Within optPBE-vdW, SrLiAs (space group P6₃/mmc) is found to have a ΔHf of -1.10 eV/atom.
Within r2SCAN, Pb₄GeS₄Se (space group R3m) is found to have a ΔHf of -0.55 eV/atom.
ErZrCo₂ (space group P4/mmm) was studied in PBEsol+SOC, where its D(E) averaged from about 0.2 eV below to about 0.2 eV above EF equals 2.010 states/eV per atom, its maximum atom-resolved spin moment equals 2.397 Bohr magnetons and its maximum absolute m_orb over all atomic sites equals 3.100 Bohr magnetons.
Within r2SCAN, USiS (space group P4/nmm) (biaxially strained by +1.6% in the (001) plane) is found to have a D(E) averaged from about 0.2 eV below to about 0.2 eV above EF of 0.971 states/eV per atom, a spin polarization P close to the Fermi level of 82.03 % and a maximum atom-resolved spin moment of 2.228 Bohr magnetons.
TaNbV₂Cr₂ (space group Imm2) was studied in LAK, where its D(E) averaged from about 0.2 eV below to about 0.2 eV above EF equals 0.431 states/eV per atom.
Within MN12-SX, Cd2GeO4 (space group Pbam) is found to have a calculated band-gap energy of 2.19 eV. Experimentally, Cd2GeO4 (Pnma) has a band gap of 3.15 eV (powder, photoelectrolysis spectra).
RbCuCrTe₂ (space group I-4m2) was studied in PBEsol+DMFT, where its calculated band-gap energy equals 0.00 eV.
bismuth orthovanadate (space group Cmcm) was studied in r2SCAN, where its energy at which optical absorption first reaches 10 per micrometre equals 2.939 eV, its R at 589 nm equals 17.82 %, its n at 589 nm equals 2.461, its extinction coefficient at 589 nm equals 0.000 and its n at 193 nm equals 2.592. In the lab, BiVO4 (phase not stated) shows a refractive index of 2.45 (single crystal, at 670 nm, mean refractive index).
TaNb₂MoS₈ (space group Pmm2) (under uniaxial strain of -0.5% in the [100] direction) was studied in r²SCAN+D3(BJ), where its D(E) averaged from about 0.4 eV below to about 0.4 eV above EF equals 0.531 states/eV per atom, its strain energy per atom equals 0.307 meV per atom and its axial stress under uniaxial loading (tensile positive) equals -0.932 GPa.
BaCeMn₂O₆ (space group P4/mmm) was studied in MS-PBEl, where its D(E) averaged from about 0.2 eV below to about 0.2 eV above EF equals 0.542 states/eV per atom, its spin polarization P close to the Fermi level equals 99.95 % and its maximum atom-resolved spin moment equals 3.403 Bohr magnetons.
PbBiSe₂F (space group P4/nmm) (in the BaBiSe₂F lattice) was studied in r2SCAN, where its median energy of optical transitions equals 2.298 eV.
Within PBEsol, Sr₃Mg₂P₄ (space group C2/m) (biaxially strained by -1% in the (100) plane) is found to have a strain energy per atom of 1.980 meV per atom and a mean in-plane normal stress in the tension-positive convention of -1.258 GPa.
Co₂Fe₂PtNi₃ (space group I4mm) was studied in LDA (remark: doubtful: it includes the strain energy of another functional's geometry), where its ΔHf equals -0.01 eV/atom.
montroydite (mercury oxide) (space group Pnma) was studied in MS1, where its energy at which optical absorption first reaches 10 per micrometre equals 2.783 eV, its R at 589 nm equals 23.13 %, its n at 589 nm equals 2.824, its extinction coefficient at 589 nm equals 0.270, its n at 193 nm equals 1.895 and its extinction coefficient at 193 nm equals 1.054. When HgO (Pnma) is measured, the refractive index is 2.37 (yellow).
Within HSE06, cupric bromide (space group Pa-3) (remark: doubtful) is found to have an average volume per atom of 22.0 Å^3/atom. Experimentally, CuBr2 (C2/m) has a volume of 25.58 Å³/atom (293 K, diffraction).
Within SG4, TaIr8 (space group I4/mmm) is found to have a D(E) averaged from about 0.2 eV below to about 0.2 eV above EF of 0.860 states/eV per atom.
hexagonal moly disilicide (biaxially strained by +1.6% in the (10-10) plane) was studied in HSE06, where its average volume per atom equals 13.5 Å^3/atom. As measured, unstrained MoSi2 (I4/mmm) has a volume of 13.42 Å³/atom (diffraction).
Y₄CoCuS₂ (space group Amm2) (biaxially strained by -3% in the (001) plane) was studied in PBEsol, where its calculated band-gap energy equals 0.00 eV.
zinc telluride was studied in HSE06, where its calculated band-gap energy equals 2.15 eV. In experiments on it, the band gap is 2.25 eV (sphalerite, at Γ).
TiNi₅ (space group Cmmm) (biaxially strained by -0.75% in the (001) plane) was studied in MEAM (force field), where its strain energy per atom equals 1.194 meV per atom and its mean in-plane normal stress in the tension-positive convention equals -2.213 GPa.
Within WC, Ni3Al (space group I4/mmm) is found to have a D(E) averaged from about 0.2 eV below to about 0.2 eV above EF of 1.232 states/eV per atom and an average Fermi velocity of 1.829 10⁵ m/s.
Rb₃TcO₄ (space group I-42m) (under uniaxial strain of +1% in the [100] direction) was studied in HSE06, where its electron effective mass equals 1.46 m_0.
H₂V₂O₅ (space group C2/m) (biaxially strained by +2.4% in the (001) plane) was studied in PET-OMat-S (machine-learned potential), where its strain energy per atom equals 9.303 meV per atom and its mean in-plane normal stress in the tension-positive convention equals 6.209 GPa.
elemental phosphorus (space group R-3m) (starting from the C2/m structure) was studied in LDA (remark: doubtful: it includes the strain energy of another functional's geometry), where its energy difference ΔE with respect to the R-3m phase equals 0.02 meV per atom.
Within PET-MAD-S 1.6 (machine-learned potential), La₄Zn₂Ga (space group R-3m) is found to have a K0 of 33 GPa.
Within HSE06, MoZn₅ (space group P-62m) is found to have a calculated band-gap energy of 0.00 eV.
NbW₃Se₇Te (space group P3m1) (under uniaxial strain of +1.5% in the [1-100] direction) was studied in r²SCAN+D3(BJ), where its length of lattice vector a equals 3.390 Å, its lattice constant c equals 26.33 Å, its mass density equals 8.480 g/cm3, its avg. NN distance rNN equals 2.561 Å, its minimum first-shell distance around Nb equals 2.554 Å and its longest Nb–neighbour distance in the first coordination sphere equals 2.775 Å.
AgBC4N4 (space group P-43m) (-0.8% biaxial strain in the (001) plane) was studied in r²SCAN+rVV10, where its energy at which optical absorption first reaches 10 per micrometre equals 4.661 eV, its R at 589 nm equals 6.212 %, its n at 589 nm equals 1.664, its extinction coefficient at 589 nm equals 0.000, its n at 193 nm equals 1.608 and its extinction coefficient at 193 nm equals 0.007.
Cr₅Ru₃ (space group Cmmm) was studied in LDA (VWN), where its magnetic moment equals 0.00 μB/atom.
lithium vanadium disulfide (space group C2/m) was studied in HSE06, where its maximum atom-resolved spin moment equals 1.757 Bohr magnetons.
Within mBEEF, antimony(III) sulfide (space group Fddd) is found to have a median energy of optical transitions of 2.509 eV.
FeCo5 (space group Cmmm) was studied in PBEsol, where its ΔHf equals 0.02 eV/atom.